- AuCuInSb [P3m1], (112̄0) facet, slab thickness = 4.3 Å: DFT-PBE work function 4.37 eV
- TiMo [Cmmm], (010) surface, 9.3 Å film: r2SCAN+SOC work function 4.71 eV
- FMnO [Pnma], nanosheet, 2L: r2SCAN+rVV10 work function 7.09 eV
- CdNiSn₂ [P3̄m1], (101̄0) facet, slab thickness = 11.0 Å: DFT-PBE work function 4.19 eV
- AlCu, slab model of the (100) surface, approximately 9 Å thick, with Ni on the outermost Al sites: DFT-PBE work function 4.18 eV
- Hf₂LuZr [P6̄m2], (112̄0) facet, slab thickness = 6.4 Å: DFT-PBE work function 3.07 eV
- ReS₆Se₂W₃ [Cm], nanosheet, 2L: WC (remark: doubtful) work function 4.19 eV
- tetragonal As₂BaNi₂ [I4/mmm], (100) facet, slab thickness = 8.2 Å: DFT-PBEsol work function 3.71 eV
- CuPtSn₂ [P3̄m1], (101̄0) facet, slab thickness = 14.1 Å: DFT (LDA) work function 4.60 eV
- NbSSe, sheet: DFT (LDA) (remark: doubtful) work function 5.87 eV
- TaGeC2 [P63mc], (10-10) surface, 14.1 Å film: r2SCAN+rVV10 work function 4.78 eV
- SiSnTe, Ge atom occupying a Si lattice site (Ge_Si) in a sheet, 12.5% Ge-doped: DFT-r2SCAN (remark: doubtful) work function 4.82 eV
- Ag₃Ni [P4/mmm], (110) facet, slab thickness = 6.0 Å: DFT-PBEsol work function 4.61 eV
- L10 FeNi, (110) facet, slab thickness = 3.5 Å: DFT-PBEsol work function 4.76 eV
- HfSeTe [P3m1], sheet, 2 layers: MS2 (remark: doubtful) work function 5.00 eV
- VSi2, (0001) film, about 8 Å thick, with Nb for the outermost V: DFT (LDA) work function 3.95 eV
- Cu₂NiSn [Cmcm], (001) facet, slab thickness = 8.7 Å: RPBE work function 4.42 eV
- PdNiAl3 [P3m1], (11-20) surface, 8.1 Å film: DFT (LDA) work function 4.84 eV
- Si₂TaTi [Cmmm], (100) facet, slab thickness = 8.9 Å: PW91 work function 4.08 eV
- P₂Pd [C2/c], (001) facet, slab thickness = 7.5 Å: DFT-PBE work function 4.93 eV
- GeNbSiTi [Cm], (010) facet, slab thickness = 3.6 Å: DFT-r2SCAN work function 3.94 eV
- MoO2, (100) film, about 9 Å thick, with Se for the outermost O: DFT (LDA) (remark: doubtful) work function 5.22 eV
- BiGa₂InSb₂ [P3m1], (112̄0) facet, slab thickness = 6.7 Å: DFT-PBE work function 4.26 eV
- CoNiSi [Pnma], (100) surface, 7.4 Å film: DFT-PBEsol work function 4.44 eV
- fluorite-type Al₂Au, (110) facet, slab thickness = 10.7 Å: DFT-r2SCAN work function 4.69 eV
- O₂Ru [P4₂/mnm], (001) facet, slab thickness = 6.2 Å: DFT-r2SCAN work function 4.57 eV [experiment: O2Ru (tetragonal, P42/mnm): work function 5.2 eV]
- O₄TiV [P4̄2₁m], (100) facet, slab thickness = 4.6 Å: DFT-PBEsol work function 5.22 eV
- Se₂Te₂VZr [Pm], nanosheet, number of layers: 1: DFT (LDA) (remark: doubtful) work function 5.10 eV
- AlAs, slab model of the (001) surface, approximately 8 Å thick, with In on the outermost Al sites: DFT-PBEsol work function 4.39 eV
- tetragonal Pt₂Si, (101) facet, slab thickness = 9.8 Å: DFT-PBEsol work function 5.08 eV [experiment: Pt2Si (I4/mmm): work function 5.17 eV (photoemission in ultrahigh vacuum)]
- PdAu, (110) film, about 10 Å thick ({100} on the underlying cubic axes), with Ag for the outermost Au: DFT (LDA) work function 5.27 eV
- orthorhombic PtSi [Pnma], (010) facet, slab thickness = 7.2 Å: DFT-PBE work function 4.95 eV [experiment: PtSi (Pnma): work function 4.97 eV]